DFT-PBEsol run on InAs, (110) surface slab, ca. 11 Å thick, outermost arsenic exchanged for antimony finished: electron affinity = 4.08 eV
PBE+D3(BJ) run on monoclinic NaOH(010) slab, slab thickness = 5.1 Å finished: electron affinity = 1.75 eV
DFT-PBE run on CdI2-type HfSe2, 2D form, 3 monolayers finished: electron affinity = 5.11 eV
HSEsol run on rhombohedral WSTe in R3m, 2D form, 1 monolayer (remark: doubtful) finished: electron affinity = 4.37 eV
revPBE run on monoclinic GeSiN2O(100) slab in P21, slab thickness = 4.8 Å finished: electron affinity = 4.02 eV
DFT-PBE run on PbSe, sheet (remark: doubtful) finished: electron affinity = 4.50 eV
HSE06@PBE run on trigonal CdAl2HfO6(11-20) slab in P-3m1, slab thickness = 5.1 Å finished: electron affinity = 2.97 eV
DFT-PBE run on wurtzite InN(10-10) slab, slab thickness = 9.3 Å finished: electron affinity = 4.78 eV [experiment: InN (P63mc): electron affinity 5.8 eV (approximate)]
HSE06@PBE run on 3C-SiC(110) slab, d_slab = 13.9 Å, hydrogen termination finished: electron affinity = 3.07 eV
DFT-PBEsol run on hexagonal diamond Si(10-10) slab, d_slab = 16.6 Å, hydrogen termination finished: electron affinity = 3.92 eV
vdW-DF-cx run on hexagonal CdS(11-20) slab in P63/mmc, slab thickness = 11.5 Å finished: electron affinity = 4.93 eV [experiment: CdS (P63mc): electron affinity 4.5 eV (n-type)]
DFT (LDA) run on Ge3Si in R3m, (11-20) surface, 7.9 Å film, hydrogen-capped finished: electron affinity = 3.51 eV
PBE+D3(BJ) run on monoclinic SnGeSe4 in P2/m, 2D form, 4 monolayers finished: electron affinity = 5.64 eV
DFT-PBEsol run on In2GaP3 in Imm2, (010) surface, 6.1 Å film finished: electron affinity = 4.52 eV
rev-vdW-DF2 run on monoclinic PtSSe in P21/m, 2D form, 1 monolayer finished: electron affinity = 4.66 eV
DFT-PBEsol run on orthorhombic InAl2SbAs2(100) slab in Imm2, slab thickness = 10.5 Å finished: electron affinity = 4.42 eV
DFT-PBEsol run on Na2HgO2 in I4/mmm, (110) surface, 9.8 Å film finished: electron affinity = 3.05 eV
DFT-PBEsol run on trigonal In2AlSb3(11-20) slab in P3m1, slab thickness = 4.5 Å finished: electron affinity = 3.77 eV
PBE0@PBE run on orthorhombic GeSe2(010) slab in Fdd2, slab thickness = 9.7 Å finished: electron affinity = 3.74 eV
DFT-PBEsol run on cubic NaPF6(001) slab in Fm-3m, slab thickness = 11.7 Å finished: electron affinity = 2.21 eV
DFT-PBEsol run on rhombohedral NaNCO(11-20) slab in R3m, slab thickness = 5.2 Å finished: electron affinity = 1.55 eV
DFT-PBEsol run on zinc-blende CdTe(110) slab in F-43m, slab thickness = 6.9 Å finished: electron affinity = 3.76 eV [experiment: CdTe (F-43m): electron affinity 4.28 eV (p-type)]
r2SCAN+D3(BJ) run on monoclinic TiS3 in P21/m, 2D form, 3 monolayers finished: electron affinity = 5.08 eV
PBEsol+U run on monoclinic CoNbO4(100) slab in C2/m, slab thickness = 17.3 Å (remark: doubtful: the cells may differ in a second way, such as a distortion that only some of them made, so their differences needn't come from the stated change) finished: electron affinity = 7.54 eV
HSE06@PBE run on hexagonal Mg2PCl(11-20) slab in P-6m2, slab thickness = 13.4 Å finished: electron affinity = 3.12 eV
PBE+D3 run on cubic SnS2(001) slab in Fd-3m, slab thickness = 10.4 Å finished: electron affinity = 5.03 eV [experiment: SnS2 (2H polytype, hexagonal layered, P-3m1): electron affinity 4.16 eV (single crystal, (001) face, 300 K, IPES and XPS secondary electron cut-off)]
hybrid DFT (HSE06) run on rhombohedral InScO3(11-20) slab in R3c, slab thickness = 10.9 Å finished: electron affinity = 4.18 eV
HSE06@PBE run on zinc-blende SiGe in F-43m, (110) surface, 7.9 Å film, hydrogen-capped finished: electron affinity = 3.04 eV
PBE+D3(BJ) run on orthorhombic InGaN2(100) slab in Pmn21, slab thickness = 8.5 Å finished: electron affinity = 4.74 eV
DFT-PBEsol run on InAlAsSb in P3m1, (11-20) surface, 10.8 Å film finished: electron affinity = 4.09 eV
RPBE run on orthorhombic GeSiO4(110) slab in C2221, slab thickness = 10.2 Å finished: electron affinity = 3.91 eV
vdW-DF-C09 run on LiGaTe2, (11-20) surface slab, about 11 Å thick, orientation given in the ordered crystal's axes, with selenium in place of the outermost tellurium finished: electron affinity = 4.40 eV